Simulation summary

[r²SCAN with independent particles and HSE06's gap, at long wavelengths] Na3Hg6Sn4F23 in C2: independent-particle birefringence Δn in the long-wavelength limit = 0.438, long-wavelength refractive index (IPA) = 1.76
[HSE06+D3] C3N3Cl3 in C2/c: average volume per atom = 17.4 Å³/atom; vs experimental value: C3N3Cl3 (Pmmn): volume = 21.63 Å³/atom (diffraction)
[r2SCAN] BaPt3Al2 in P6/mmm: density ρ = 11.30 g/cc, ΔE vs. competing phases = 5 meV/atom, cohesive energy = 5.41 eV per atom, D(EF) = 0.36 per eV per atom
[PBEsol] Au2SrNa in Fm-3m, wavelength: 633, thickness: 10: color coordinate a* = -8, b* = -15, chroma = 17, α_sol (flat surface) = 45 %, visible light transmission (VLT) at 10 nm film thickness = 31 %, hyperbolic bandwidth = 0.00 eV
[r2SCAN] WAg2O4 in P1: ΔHf = -1.38 eV per atom; vs experimental value: WAg2O4 (phase not stated): formation enthalpy = -221.2 kcal/mol (298 K)
[r2SCAN] As2Se3 in R-3m, temperature: 600, doping: 20: n-type conductivity mass at 600 K and a doping level of 10²⁰ cm⁻³ = 0.26 mₑ, n-type Fermi surface complexity factor Nv*K* at 10²⁰ cm⁻³ and 600 K = 4.7, peak thermoelectric power factor (PF) for electrons along the most favorable axis at 600 K with a constant relaxation time of 10 fs = 56.7 μW/(cm K²), n-type PF_best/PF_worst at 600 K and the optimal doping for the best axis = 2.2, p-type Fermi surface complexity factor Nv*K* at 10²⁰ cm⁻³ and 600 K = 7.8, ratio of the maximum p-type power factor along the best axis to the worst-axis power factor at the same carrier concentration and 600 K = 1.3
[r2SCAN] CuLa2KS4 in Cmcm: average volume per atom = 25.8 Å³/atom
[r2SCAN] CdCaS2 in R-3m: electron band mass = 0.25 mₑ
[r²SCAN+rVV10] PbPdC4N4 in P2/c: frequency of the lowest Γ-point optical mode = 27 cm-1, highest zone-centre vibrational frequency including the LO shift = 2226 cm-1
[r2SCAN] InTl5Dy2 in I4/mmm (remark: 4f moments left out): magnetic moment = 0.00 μB per atom
[time-dependent r²SCAN] AlAsO4 in Cmmm: main EELS peak energy (TDDFT) = 27.1 eV
[PBEsol with the coupling to phonons] C14 Laves phase BaNa2 in P63/mmc: linear specific heat coefficient = 5.13 mJ/(mol K²)
[r2SCAN] AgCsI2 in Cmc21: magnetic moment = 0.00 μB per atom
[r²SCAN+rVV10] CsGdS2 in R-3m: density ρ = 5.02 g/cc, ΔE vs. competing phases = -162 meV/atom, cohesive energy = 4.94 eV per atom
[r²SCAN+rVV10] SiC in Amm2: average volume per atom = 14.2 Å³/atom; vs experimental value: SiC (R3m): volume = 10.36 Å³/atom (diffraction)
[r2SCAN] SnLi2Sb in Fm-3m: width of the transparency window above the lowest plasmon = 0.00 eV, hyperbolic bandwidth = 0.00 eV, chroma = 3, lightness in CIE L*a*b* colour space = 95, color coordinate a* = 0.00, b* = 3
[r²SCAN+rVV10] Zr2PCl2 in P63/mmc: maximum atomic magnetic moment μ_max = 0.15 Bohr magnetons, μ0M = 0.07 T, modulus of the electron spin polarization P(EF) = 33 %, energy gain of the FM state over the most stable alternative spin configuration = 9 meV per magnetic atom
[r²SCAN+rVV10] InBr in Fm-3m: density ρ = 4.60 g/cc, cohesive energy = 2.73 eV per atom; vs experimental value: InBr (Cmcm): density = 4.98 g/cm³
[r2SCAN] AuV2C in P63/mmc: ρph(300 K) along the best-conducting direction (r2SCAN) = 16.30 uOhm cm
[HSE06] wolframite-type MoMgO4: calculated lowest direct bandgap = 3.95 eV; vs experimental value: MoMgO4 (C2/m): optical gap = 4.97 eV (the energy at which the edge's Urbach tails converge, from 100 to 500 K, by optical absorption, on a single crystal)
[r²SCAN+rVV10] Cs2B2S3O13 in P21/c: average volume per atom = 14.6 Å³/atom
[PBEsol] Li2CaGeO4 in I-42m: highest longitudinal piezoelectric stress constant = 1.14 C m⁻², piezoelectric charge coefficient d33 along the direction of its maximum = 13.5 pC/N, largest g33 over all crystal orientations = 115.5 mV m/N, largest shear piezoelectric strain constant = 48.4 pC/N, hydrostatic piezoelectric strain constant = 0.0 pC/N, max. k_t² = 8.4 %
[r2SCAN] delafossite CuAlO2 in R-3m: frequency shift per unit pressure of the highest Gamma-point phonon = 4.65 cm⁻¹ per GPa, mode Grüneisen parameter γi for the highest zone-centre optical mode = 1.09, pressure slope dν/dP of the highest-wavenumber Raman band = 4.65 cm⁻¹ per GPa, lowest Grüneisen coefficient of Brillouin-zone-centre vibrations with frequencies exceeding 50 cm⁻¹ = -0.45, bulk modulus B under hydrostatic conditions = 181 GPa, maximum zone-center phonon frequency without the nonanalytic correction = 773 cm-1; vs experimental value: highest zone-centre phonon = 767.2 cm⁻¹ (rhombohedral delafossite, Raman spectroscopy)
[r2SCAN] NbPS in Immm: density ρ = 5.28 g/cc, ΔE vs. competing phases = 41 meV/atom, cohesive energy = 5.21 eV per atom, D(EF) = 0.47 per eV per atom; vs experimental value: density = 5.29 g/cm³ (powder)
[HSE06] GaSe in C2/m: calculated Eg = 2.51 eV; vs experimental value: GaSe (phase not stated): band gap = 2.09 eV (298 K)
[r2SCAN] Al5Sc4La2 in I4/mmm: magnetic moment = 0.00 μB per atom
[perturbation theory for the dielectric response (r²SCAN)] AlZn2SbSe2 in P3m1: optical dielectric constant entering the Fröhlich polaron model = 7.71
[r²SCAN+rVV10] ZnHfB2O6 in R-3: ΔHf = -2.80 eV per atom
[a calculation of effective masses (r²SCAN on HSE06+D3's structure, without spin-orbit coupling)] CuYOSe in P4/nmm: lowest hole effective mass in any crystal direction = 0.63 mₑ, effective hole mass mh* along the direction of largest mass = 2.24 mₑ, separation ΔE between the top valence band and the next lower band at the hole band edge = 0.00 eV, minimum energy separation to the next conduction band for states near the CBM = 0.45 eV, minimum VB1–VB2 splitting over states near the VBM = 0.00 eV
[r²SCAN+rVV10] SrO in P63/mmc: density ρ = 5.10 g/cc, cohesive energy = 5.39 eV per atom; vs experimental value: SrO (Fm-3m): cohesive energy = 240 kcal/mol; SrO (rock salt, Fm-3m): density = 4.99 g/cm³ (300 K, X-ray density)
[r2SCAN] Ti4CN3 in Pm-3m: magnetic moment = 0.00 μB per atom
[HSE06+D3] HgHCO2 in C2/m: calculated Eg = 4.36 eV